{"formula": "orthorhombic As2B3Sb", "sg": "Imm2, no. 44", "case": "Imm2 ordering", "xc": "DFT-PBE", "lattice constant a [Å]": 3.513, "lattice constant b [Å]": 10.54, "lattice constant c [Å]": 4.978, "density [g/cm³]": 5.478, "mean distance to the nearest neighbour [Å]": 2.112}
{"formula": "CoCuAl2", "sg": "P4/mmm", "case": "+3% uniaxial strain along [001], other dimensions held", "xc": "DFT-PBE", "density of states within about 0.2 eV of the Fermi level [states/eV per atom]": 0.369, "mean Fermi velocity [10⁵ m/s]": 5.653, "spin polarisation near the Fermi level [%]": 4.41, "largest spin moment on one atom [μB]": 0.512, "energy relative to the unstrained cell [meV/atom]": 5.180, "uniaxial stress, positive in tension [GPa]": 4.442}
{"formula": "orthorhombic GeSi7", "sg": "Amm2, no. 38", "case": "at p = 3 GPa", "xc": "DFT-PBEsol", "volume [Å³/atom]": 19.7}
{"formula": "trigonal Mg2SSe", "sg": "P3m1, no. 156", "xc": "PBE0", "theoretical smallest direct gap [eV]": 4.571}
{"formula": "cotunnite (lead chloride)", "sg": "Pnma, no. 62", "xc": "DFT-PBE", "volume [Å³/atom]": 28.2, "expt.": "volume = 25.91 Å³/atom (diffraction)"}
{"formula": "hexagonal silver oxide", "xc": "DFT-r2SCAN", "volume [Å³/atom]": 14.2, "expt.": "Ag2O (Pn-3m): volume = 17.50 Å³/atom (diffraction)"}
{"formula": "orthorhombic yttrium scandium gallium nitride (YSc4GaN6)", "sg": "Cmmm, no. 65", "case": "(010)-plane biaxial strain: -0.8%", "xc": "PET-MAD-S 1.6 (machine-learned potential)", "energy relative to the unstrained cell [meV/atom]": 1.898, "mean in-plane stress, positive in tension [GPa]": -3.288}
{"formula": "tetragonal AsIn2P", "sg": "P-4m2, no. 115", "xc": "SevenNet-0 (machine-learned potential)", "shear modulus (Hill average) [GPa]": 22.10, "Young's modulus (Hill average) [GPa]": 57.80, "elastic constant C11 [GPa]": 85.04, "elastic constant C12 [GPa]": 32.12, "elastic constant C13 [GPa]": 37.57, "elastic constant C33 [GPa]": 68.30}